DFT results

Q: What does r2SCAN meta-GGA give for Sc4GaTe3 [P2/c, No. 13]?
A: The calculated energy gap is 0.00 eV.

Task: estimate the r²SCAN+D4 result for P4O6S4 [I-4c2, No. 120].
Answer: calculated energy gap 4.50 eV

Q: What does DD-RSH-CAM with spin-orbit coupling give for ordered SrSe0.25S0.75 [C2/m, No. 12]?
A: The calculated energy gap is 4.02 eV.

Q: What does HSE06 hybrid DFT give for barium bromide iodide [Pnma, No. 62]?
A: The calculated energy gap is 4.44 eV.
In experiments on it, the optical gap is 5.3 eV (78 K).

Q: What does HSE06 hybrid DFT give for magnesium metaborate [Pbcn, No. 60]?
A: The calculated energy gap is 7.10 eV.

Task: estimate the HSE06 hybrid DFT result for MgHfO3 [R-3].
Answer: calculated energy gap 6.75 eV

Task: estimate the HSE06 hybrid DFT result for Al2CTe [I-42d, No. 122].
Answer: calculated energy gap 1.38 eV

Task: estimate the HSE06 hybrid DFT result for BaLa3MgAlO8 [Pmc21, No. 26].
Answer: calculated energy gap 4.43 eV

Q: What does r2SCAN meta-GGA give for TaCo2Al5 [I4/mmm]?
A: The calculated energy gap is 0.00 eV.

Q: What does DD-r²SCANH give for C6H8N10 [P21/c, No. 14]?
A: The calculated energy gap is 5.51 eV.

Q: What does HSE06+D3 give for silver gallium ditelluride [I-42d, No. 122]?
A: The calculated energy gap is 1.39 eV.
In experiments on it, the band gap is 1.32 eV.

Q: What does HSE06 hybrid DFT give for MgBe2Se3 [Cmc21, No. 36]?
A: The calculated energy gap is 4.37 eV.

Q: What does HSE06 hybrid DFT give for TlSe-type thallium indium selenide?
A: The calculated energy gap is 1.10 eV.
Experimentally, TlInSe2 (I4/mcm) has a band gap of 1.1 eV.

Task: estimate the r2SCAN meta-GGA result for HfMo2 [P63/mmc, No. 194].
Answer: calculated energy gap 0.00 eV
Measurements on it find a band gap of 0 eV (hP24 (Ni2Mn type), a metal, no gap).

Q: What does HSE06 hybrid DFT give for SrCa2O3 [Immm, No. 71]?
A: The calculated energy gap is 5.06 eV.

Q: What does GW (G₀W₀@r²SCAN) give for BaS4O13 [C2/c, No. 15]?
A: The calculated energy gap is 9.09 eV.

Q: What does HSE06 hybrid DFT give for half-Heusler LiMgP [F-43m]?
A: The calculated energy gap is 2.16 eV.
When it is measured, the band gap is 2.3 eV (cubic MgAgAs type (C1b, half-Heusler), powder, 300 K, UV-Vis diffuse reflectance).

Q: What does HSE06 hybrid DFT give for Bi2(SeO3)2(SeO4) [C2/c, No. 15]?
A: The calculated energy gap is 5.10 eV.

Task: estimate the r²SCAN+rVV10 result for antimony selenide iodide [Pnma, No. 62].
Answer: calculated energy gap 1.63 eV
Measurements on it find an optical gap of 1.66 eV (single crystal, 300 K, optical transmission).

Q: What does r²SCANh give for Cu3AsSe2S2 [C2, No. 5]?
A: The calculated energy gap is 0.44 eV.

Q: What does HSE06 hybrid DFT give for potassium orthotungstate [C2/m, No. 12]?
A: The calculated energy gap is 6.20 eV.

Task: estimate the G0W0 with spin-orbit coupling result for LaBi5O9 [Cm, No. 8].
Answer: calculated energy gap 2.14 eV

Q: What does HSE06 hybrid DFT give for CaV4O6 [Cmcm, No. 63]?
A: The calculated energy gap is 1.21 eV.

Task: estimate the HSEsol result for Zn3MnS4 [P3m1, No. 156].
Answer: calculated energy gap 3.32 eV

Task: estimate the HSE06+D3 result for stannite Cu2CdSnTe4.
Answer: calculated energy gap 0.86 eV

Q: What does HSE06 hybrid DFT give for AuInSe2 [R-3m, No. 166]?
A: The calculated energy gap is 0.73 eV.

Q: What does G0W0 with spin-orbit coupling give for ordered GeTe0.75S0.25 [Pc, No. 7]?
A: The calculated energy gap is 0.87 eV.

Task: estimate the G0W0 with spin-orbit coupling result for P2Se3 [C2/m].
Answer: calculated energy gap 0.53 eV

Task: estimate the r²SCANh result for Ruddlesden-Popper Ca3Ti2O7.
Answer: calculated energy gap 3.77 eV
Measurements on it find a band gap of 3.94 eV (single crystal, 300 K, optical absorption).

Task: estimate the HSE06 hybrid DFT result for RbSc5S8 [C2/m, No. 12].
Answer: calculated energy gap 2.53 eV

Q: What does HSE06 with spin-orbit coupling give for Tl2SnSb2S6 [P-3, No. 147]?
A: The calculated energy gap is 1.70 eV.

Task: estimate the HSE06 hybrid DFT result for CdAsP [I212121].
Answer: calculated energy gap 1.15 eV